| compound | symmetry | theory | remark | result | experiment |
|---|---|---|---|---|---|
| CuInSiS4 | I-4, No. 82 | DFT-HSE06 | - | computed direct gap Eg^dir 2.80 eV; computed Eg^SOC 2.73 eV | - |
| Cu5FeO8 | F-43m | r2SCAN+U | - | computed direct gap Eg^dir 0.46 eV | - |
| SrZn(CO3)2 | R-3 | DFT-HSE06 | - | computed direct gap Eg^dir 6.80 eV; computed Eg^SOC 6.09 eV | - |
| BaEr2NiO5 | Immm, No. 71 | r2SCAN+U | 4f levels left out | computed direct gap Eg^dir 2.99 eV | - |
| Ba3Br4Cl2 | P1, No. 1 | DFT-HSE06 | - | computed direct gap Eg^dir 5.49 eV | - |
| Ni2V4O9 | Cc, No. 9 | r2SCAN+U | - | computed direct gap Eg^dir 0.67 eV | - |
| K3GaF6 | Fm-3m, No. 225 | DFT-HSE06 | - | computed direct gap Eg^dir 8.41 eV | - |
| Sr2BN2Cl | Pnma, No. 62 | DFT-HSE06 | - | computed direct gap Eg^dir 4.05 eV | - |
| Ag2ZnGeTe4 | I-4 | DFT-HSE06 | - | computed direct gap Eg^dir 0.92 eV; calculated density 5.83 g/cm^3; E_hull (compound itself excluded from the hull) -14 meV/atom | - |
| BaGe7P12 | R-3, No. 148 | DFT-HSE06 | - | computed direct gap Eg^dir 1.74 eV | - |
| Mg4ZnO5 | I4/m, No. 87 | DFT-HSE06 | - | computed direct gap Eg^dir 5.73 eV; calculated density 4.30 g/cm^3; E_hull (compound itself excluded from the hull) 23 meV/atom | - |
| olivine-type CaYGaO4 | - | DFT-HSE06 | - | computed direct gap Eg^dir 5.37 eV | - |
| C15H14ON2 | P-1 | DFT-HSE06 | - | computed direct gap Eg^dir 4.91 eV | - |
| BiCl3 | R3m | DFT-HSE06 | - | computed direct gap Eg^dir 4.99 eV | - |
| AlCrSbO6 | P4_2nm, No. 102 | DFT-HSE06 | - | computed direct gap Eg^dir 2.25 eV | - |
| Ga2SiSe | I-42d | DFT-HSE06 | - | computed direct gap Eg^dir 1.84 eV; computed Eg^SOC 1.67 eV | - |
| Ca3MgMnO6 | R-3c, No. 167 | r2SCAN+U | - | computed direct gap Eg^dir 3.37 eV | - |
| Ga3SiCN3 | P3m1, No. 156 | DFT-HSE06 | - | computed direct gap Eg^dir 3.48 eV; computed Eg^SOC 3.47 eV | - |
| V4O7 | P-1, No. 2 | r2SCAN+U | - | computed direct gap Eg^dir 0.40 eV | band gap = 0.15 eV |
| CdInAlTe4 | I-4, No. 82 | DFT-HSE06 | - | computed direct gap Eg^dir 2.15 eV | - |
| PaCF | C2/m, No. 12 | DFT-HSE06 | - | computed direct gap Eg^dir 0.87 eV | - |
| MgCdTe2 | P-4m2, No. 115 | DFT-HSE06 | - | computed direct gap Eg^dir 2.31 eV; computed Eg^SOC 2.02 eV | - |
| Li6O(PO4)Cl | F-43m, No. 216 | DFT-HSE06 | - | computed direct gap Eg^dir 7.29 eV | - |
| Ruddlesden–Popper Ba3Zr2O7 | - | DFT-HSE06 | - | computed direct gap Eg^dir 4.85 eV | - |
| ThMoTe2O9 | C2/c, No. 15 | DFT-HSE06 | - | computed direct gap Eg^dir 4.45 eV; computed Eg^SOC 4.37 eV | - |
| La2Te2S | Pnma, No. 62 | DFT-HSE06 | - | computed direct gap Eg^dir 0.71 eV; calculated density 6.09 g/cm^3; E_hull (compound itself excluded from the hull) 25 meV/atom | - |
| CuGa2AsTe2 | I-4m2, No. 119 | DFT-HSE06 | - | computed direct gap Eg^dir 0.94 eV | - |
| Cd3O2S | Cc, No. 9 | DFT-HSE06 | - | computed direct gap Eg^dir 1.15 eV; calculated density 5.90 g/cm^3; E_hull (compound itself excluded from the hull) 52 meV/atom | - |
| Ba4FeNbO8 | P21/c | r2SCAN+U | - | computed direct gap Eg^dir 3.10 eV | - |
| MgZn3O4 | Cm, No. 8 | DFT-HSE06 | - | computed direct gap Eg^dir 3.06 eV; calculated density 4.962 g/cm^3; E_hull (compound itself excluded from the hull) 19 meV/atom | MgZn3O4 (alloy, P63mc): band gap = 3.83 eV (film, optical absorption) |
| cubic Mg2Ge | - | DFT-HSE06 | - | computed direct gap Eg^dir 1.75 eV | smallest direct gap = 1.64 eV (antifluorite, E0 transition at k = 0, tentative assignment, electroreflectance) |
| KBiO2 | C2/c, No. 15 | DFT-HSE06 | - | computed direct gap Eg^dir 2.72 eV; computed Eg^SOC 2.69 eV | - |